First-principles data

Fe7Cu4Si3 [Cmmm] was studied in DFT (r2SCAN), where its density ρ equals 7.60 g/cc, its E_coh equals 4.58 eV atom⁻¹ and its density of states at the Fermi level equals 0.35 per eV per atom.
MgTiO2 [P-6m2] was studied in DFT (r2SCAN), where its modulus of rigidity equals 124 GPa and its Young's modulus of elasticity equals 310 GPa.
Within r2SCAN+U, CaNi3O6 [R-3] is found to have a computed direct band gap of 1.14 eV.
ScAlWO6 [P-31c] was studied in DFT (r2SCAN), where its density ρ equals 6.05 g/cc, its decomposition energy (negative if stable) equals 40 meV atom⁻¹ and its E_coh equals 6.61 eV atom⁻¹.
Th2S3F2 [Ia-3d] was studied in hybrid DFT (HSE06), where its computed direct band gap equals 2.80 eV.
Within DFT (r2SCAN), full-Heusler Ru2TiSi is found to have a formation energy per atom of -0.97 eV atom⁻¹.
Within r2SCAN with spin-orbit coupling, Ti12GeW2O32 [C2] is found to have an E_g (r2SCAN+SOC) of 1.43 eV.
CsZr14Ga4Si8Bi2 [Immm] was studied in DFT (r2SCAN), where its V/N equals 20.3 Å^3/atom.
The (110) surface of KNa2AuO2 [Pnnm] (another cut) was studied in DFT (r2SCAN) (remark: may be polar), where its surface energy equals 0.81 J m⁻².
Within PBEsol ΔSCF, scaled to measurement, KLuO2 [R-3m] is found to have a predicted lowest Ce³⁺ 4f → 5d excitation energy of 2.38 eV.
Within r2SCAN+rVV10, Be2InTaN4 [I-42m] is found to have a modulus of rigidity of 80 GPa and a Young's modulus of elasticity of 208 GPa.
CsAl5Sb4Te2 [I-4m2] was studied in r2SCAN+rVV10, where its magnetization M equals 0.00 μ_B/atom.
Ba4Hf3Nb4O15 [P4/mmm] was studied in DFT (r2SCAN), where its magnetization M equals 0.00 μ_B/atom.
Within DFT (r2SCAN), Zn2Be3Si5N10 [I-4] is found to have a compression modulus of 227 GPa.
the Sr6Ga2O8(NH2)F(121) surface [C2] was studied in DFT (r2SCAN), where its surface energy equals 0.83 J m⁻².
KNaLaInPb4 [P4/mmm] was studied in DFT (r2SCAN), where its V/N equals 30.6 Å^3/atom.
Sb3AsS6 [Pmc21] was studied in HSE06 with spin-orbit coupling, where its computed band gap equals 1.42 eV.
Sr6Bi3O [Fmm2] was studied in DFT (r2SCAN), where its formation energy per atom equals -1.48 eV atom⁻¹.
Within DFT (r2SCAN), La2SmInSbAs2 [P4/nmm] is found to have a V/N of 29.7 Å^3/atom.
Ni15CuSb4 [P4/mmm] was studied in DFT (r2SCAN), where its compression modulus equals 189 GPa.
Within DFT (r2SCAN), the Pd2SbAs2P(001) surface [P21] is found to have an energy of adsorption of NH3 (r²SCAN meta-GGA) of -0.24 eV.
Within DFT (r2SCAN), NaFe2Ni [Cmcm] is found to have a formation energy per atom of 0.46 eV atom⁻¹.
HfTaNbC3 [Imm2] was studied in DFT (r2SCAN), where its density ρ equals 11.69 g/cc, its decomposition energy (negative if stable) equals 10 meV atom⁻¹, its E_coh equals 8.09 eV atom⁻¹ and its density of states at the Fermi level equals 0.28 per eV per atom.
Within DFT (r2SCAN), the (001) surface of Na3Li4SrAg2Mg2Te8 [C2/m] is found to have a surface energy of 0.36 J m⁻².